r2SCAN predicts that Sr3Hf2O7 (space group Ccce) has a volume of 14.5 Å³/atom.
PBEsol predicts that B19 WIr has a volume of 14.7 Å³/atom. In the lab, WIr (Pmma) shows a volume of 14.78 Å³/atom (diffraction).
r2SCAN predicts that SrLuCuS3 (space group Cmcm) has a volume of 21.1 Å³/atom. In experiments on it, the volume is 21.15 Å³/atom (298 K, diffraction).
r2SCAN+rVV10 gives Ag2In2TeS3 (space group C2) a volume of 26.2 Å³/atom.
r2SCAN+rVV10 gives KPt2S3 (space group R-3m) a volume of 22.5 Å³/atom. As measured, it has a volume of 22.63 Å³/atom (diffraction).
r2SCAN+U predicts that Sr2MnTiO5 (space group Ima2) has a volume of 13.7 Å³/atom.
r2SCAN gives Ba3CdO4 (space group R-3c) a volume of 19.5 Å³/atom.
r2SCAN predicts that YScNi (space group P21/m) has a volume of 21.2 Å³/atom.
r2SCAN+rVV10 predicts that CdBeSe2 (space group I-42d) has a volume of 21.9 Å³/atom.
r2SCAN+rVV10 gives ordered Mg0.75Cd0.25Te (space group P-43m) a volume of 33.7 Å³/atom.
r2SCAN predicts that hexagonal Fe7C3 has a volume of 9.1 Å³/atom. As measured, Fe7C3 (Pnma) has a volume of 9.31 Å³/atom (diffraction).
r2SCAN predicts that CsEr2Cu3Se5 (space group Cmcm) has a volume of 23.4 Å³/atom. When it is measured, the volume is 23.57 Å³/atom (diffraction).
r2SCAN gives SrPdIn4 (space group Cmcm) a volume of 24.7 Å³/atom.
r2SCAN gives Y3Au7Si4 (space group Immm) a volume of 18.6 Å³/atom.
r2SCAN+rVV10 gives CaSc2S4 (space group Pnma) a volume of 20.5 Å³/atom. Measurements on it find a volume of 20.63 Å³/atom (diffraction).
r2SCANh gives zincblende magnesium selenide (space group F-43m) a volume of 26.3 Å³/atom.
r2SCAN+D4 predicts that ScAsS3 (space group P21/m) has a volume of 21.6 Å³/atom.
r2SCAN gives ZrMoSi (space group Pnma) a volume of 16.9 Å³/atom.
r2SCAN+rVV10 predicts that Mg6GaGe2 (space group Immm) has a volume of 21.7 Å³/atom.
HSE06 predicts that ordered Mg0.5Zn0.5Te (space group P-4m2) has a volume of 31.4 Å³/atom.
r2SCAN predicts that CaGaGe (space group P63/mmc) has a volume of 22.1 Å³/atom. Experiment gives CaGaGe (P63/mmc) a volume of 22.31 Å³/atom (diffraction).
r2SCAN gives Hf3Ga2N (space group P4132) a volume of 15.8 Å³/atom.
r2SCAN gives CrP2O7 (space group P21) a volume of 12.3 Å³/atom.
HSE06 gives LaCdSbO (space group P4/nmm) a volume of 23.1 Å³/atom.
PBEsol gives Ba3Mo2O7 (space group I4/mmm) a volume of 14.2 Å³/atom.
HSE06 predicts that ordered Mg0.5Cd0.5O (space group Pna21) has a volume of 13.8 Å³/atom.
HSE06 predicts that stillwellite-(Ce) (CeSiBO5) has a volume of 11.3 Å³/atom. In the lab, it shows a volume of 11.32 Å³/atom (diffraction).
r2SCAN predicts that Li4SrPt (space group Pmma) has a volume of 22.4 Å³/atom.
PBEsol predicts that Zr5GeSb3 (space group P63/mcm) has a volume of 20.6 Å³/atom.
r2SCAN+rVV10 gives CuCdGaS3 (space group Cc) a volume of 20.4 Å³/atom.
HSE06 gives LaTa3O9 (space group Pnma) a volume of 12.2 Å³/atom. In the lab, it shows a volume of 12.11 Å³/atom (diffraction).
r2SCAN predicts that BiAuO2 (space group P21/m) has a volume of 17.5 Å³/atom.